DFT results

| Compound | Space group | Case | lab value | Theory | Remark | Result |
|---|---|---|---|---|---|---|
| NaCuIn2Te4 | I-4 | temperature: 300 | - | r²SCAN | - | max. principal κ$_{L}$ (300 K, BTE, r2SCAN) 1.69 W/(m K); isotropic average of the lattice thermal conductivity tensor at 300 K without isotopic disorder (phonon Boltzmann equation, r2SCAN meta-GGA) 1.64 W/(m K); relative weight of four-phonon processes in the scattering of heat-conducting phonons at 300 K (r2SCAN Boltzmann transport) 22.6 %; phonon mean free path at 50% cumulative lattice thermal conductivity at 300 K (BTE, r2SCAN) 33.1 nm; κ$_{lat}$ along the a axis at 300 K from the phonon Boltzmann equation in r2SCAN 1.69 W/(m K); b-axis lattice thermal conductivity at 300 K from the Boltzmann transport equation with r2SCAN 1.69 W/(m K) |
| K$_{2}$Ta$_{2}$O$_{5}$ | #131 | - | - | r²SCAN | - | photon-energy span of the optically clear window above the lowest-lying plasmon mode 1.97 eV; bandwidth of hyperbolic dispersion 1.05 eV; metric chroma (C*) 58; CIE L* 53; a* 37; CIELAB yellow-blue coordinate b* 45 |
| GeF$_{2}$(013) surface | #19 | - | - | r²SCAN+D4 | perhaps lowered by a distortion | surface energy γ 0.24 J/m² |
| CsTlAg$_{2}$I$_{4}$ | #124 | - | - | r²SCAN+rVV10 | - | mass density 6.18 g/cm^3; decomposition energy ΔE$_{d}$ (compound minus competing phases) 8 meV atom⁻¹; atomisation energy per atom 2.68 eV per atom |
| PtO$_{2}$ | #64 | - | PtO2 (phase not stated): formation enthalpy = -133.3 kJ/mol | rev-vdW-DF2 | - | formation energy from the elements -0.56 eV per atom |
| TaAs2 | C2/m | - | density = 10.34 g/cm³ (NbAs2 type, X-ray density, X-ray diffraction) | r²SCAN+rVV10 | - | mass density 10.24 g/cm^3; decomposition energy ΔE$_{d}$ (compound minus competing phases) -123 meV atom⁻¹; atomisation energy per atom 5.38 eV per atom; Fermi-level density of states 0.07 per eV per atom |
| (SF$_{3}$)(BF$_{4}$) | #147 | - | (SF3)(BF4) (Pnma): volume = 13.77 Å³/atom (diffraction) | HSE06+D3 | - | volume 14.8 Å^3/atom |
| Ca$_{2}$Nb$_{2}$O$_{7}$ | #33 | - | - | r²SCAN | - | calculated min. direct gap 3.42 eV |
| CsBa$_{2}$LaNi$_{8}$P$_{8}$ | #129 | - | - | r²SCAN, from the Fermi surface | - | ⟨ω$_{p}$⟩ 4.16 eV |
| SF$_{4}$ | #43 | - | - | rev-vdW-DF2 | - | mass density 2.24 g/cm^3; decomposition energy ΔE$_{d}$ (compound minus competing phases) 13 meV atom⁻¹ |
| MgNi$_{4}$P$_{3}$ | #123 | - | - | r²SCAN | - | volume 12.6 Å^3/atom |
| YSnSe$_{3}$ | #44 | - | - | r²SCAN | - | net spin moment 0.00 μB/atom |